With PBEsol, we obtain for PdNiGe [Pmn21, #31] an atomic volume of 13 Å³ per atom. Calculations on PbHgSeTe [Pmm2, #25] with PBEsol yield an atomic volume of 37 Å³ per atom. With PBE, we obtain for BaSrTa2O6 [P4/mmm, #123] (uniaxial strain ∥ [100]: -1.6%) an atomic volume of 13 Å³ per atom. With PET-OMat-S (machine-learned potential), we obtain for Pt2GeSi [Pmma] (-1.5% biaxial strain in the (001) plane) an atomic volume of 15 Å³ per atom. Calculations on Zr2GeSiO8 [I-4, #82] ((100) in-plane biaxial strain of +1%) with PET-OMat-S+D3(BJ) (machine-learned potential) yield an atomic volume of 10 Å³ per atom. With GFN1-xTB (tight binding), we obtain for Cu [Fm-3m] an atomic volume of 14 Å³ per atom. Experimentally, Cu (Fm-3m) has a volume of 11.81 Å³/atom (diffraction). With LDA, we obtain for NaLiY2S4 [Cm, #8] an atomic volume of 20 Å³ per atom. Calculations on antifluorite Li2Te [Fm-3m] with r2SCAN+D3(BJ) yield an atomic volume of 22 Å³ per atom. In the lab, Li2Te (Fm-3m) shows a volume of 22.93 Å³/atom (diffraction). Calculations on Pt2Sb3 [P63/mmc] with PET-OMAD-S (machine-learned potential) yield an atomic volume of 22 Å³ per atom. Calculations on ordered Sn1.5Ge0.5C [P3m1, #156] (P = 2 GPa) with PBEsol yield an atomic volume of 19 Å³ per atom. Calculations on AlB2-type ScB2 with PET-OMAD-S (machine-learned potential) yield an atomic volume of 10 Å³ per atom. As measured, it has a volume of 10.08 Å³/atom (diffraction). With PET-OMat-S+D3(BJ) (machine-learned potential), we obtain for MgZn2SeTe2 [Imm2, #44] ((001) in-plane biaxial strain of -0.8%) an atomic volume of 27 Å³ per atom. With r2SCAN, we obtain for Y2ScInN4 [P2/m, #10] an atomic volume of 13 Å³ per atom. With PBEsol, we obtain for PbCd2S3 [Cc, #9] (uniaxial strain ∥ [010]: -1.2%) an atomic volume of 27 Å³ per atom. With PBE, we obtain for beta-NbNO (uniaxial strain ∥ [001]: -1.5%) an atomic volume of 11 Å³ per atom. In the lab, unstrained NbNO (P21/c) shows a volume of 10.65 Å³/atom (diffraction). Calculations on CdHgZn2S4 [P3m1, #156] ((0001) in-plane biaxial strain of +2%) with r2SCAN yield an atomic volume of 23 Å³ per atom. Calculations on TaMo2ReS8 [Pmm2, #25] ((010) in-plane biaxial strain of +2%) with PBE+D3(BJ) yield an atomic volume of 18 Å³ per atom. With WC, we obtain for Ba2HfPbO6 [P4/mmm] an atomic volume of 15 Å³ per atom. Calculations on MgZnSn2O6 [R3] (+0.75% biaxial strain in the (0001) plane) with rigid-ion Morse (force field) yield an atomic volume of 11 Å³ per atom. With r2SCAN, we obtain for NaMoO2 [R-3m] an atomic volume of 10 Å³ per atom. With MACE-MPA-0 (machine-learned potential), we obtain for Ga6SbBi5 [Pmm2, #25] an atomic volume of 32 Å³ per atom. With CHGNet 0.3.0 (machine-learned potential), we obtain for zincblende GaN [F-43m, #216] ((001) in-plane biaxial strain of +2.4%) an atomic volume of 12 Å³ per atom. Experimentally, unstrained GaN (P63mc) has a volume of 11.52 Å³/atom (diffraction). With PBEsol, we obtain for Hg3SnS2Te2 [P4/mmm, #123] an atomic volume of 25 Å³ per atom. With EAM (force field), we obtain for L12 AgAu3 [Pm-3m, #221] ((001) in-plane biaxial strain of +0.5%) an atomic volume of 17 Å³ per atom. Calculations on Mg2TiSiO6 [R3] (-1% uniaxial strain along [1-100]) with PET-MAD-S 1.6 (machine-learned potential) yield an atomic volume of 9 Å³ per atom. With LDA, we obtain for ordered Zr0.25Hf0.75O2 [P2/m, #10] an atomic volume of 12 Å³ per atom. With PBEsol, we obtain for KSbO3 [Pnma, #62] ((100) in-plane biaxial strain of +1.2%) an atomic volume of 13 Å³ per atom. Measurements on unstrained KSbO3 (R-3) find a volume of 15.11 Å³/atom (diffraction). Calculations on WTi3Si4 [Pmm2, #25] ((010) in-plane biaxial strain of +1%) with PBEsol yield an atomic volume of 15 Å³ per atom. Calculations on NbMoSSe3 [P3m1] with GFN1-xTB (tight binding) (remark: doubtful: it relaxed to a cell whose proportions differ from the given one's by over 8%) yield an atomic volume of 18 Å³ per atom. Calculations on Sc2Mo4Al3C3 [Cmcm, #63] ((001) in-plane biaxial strain of -1.6%) with SevenNet-0 (machine-learned potential) yield an atomic volume of 14 Å³ per atom. With PBE, we obtain for AuAg [P-6m2, #187] an atomic volume of 18 Å³ per atom. Calculations on ordered In0.75Ga0.25As [P-43m, #215] (uniaxial strain ∥ [111]: +1.6%) with MACE-MPA-0 (machine-learned potential) yield an atomic volume of 28 Å³ per atom.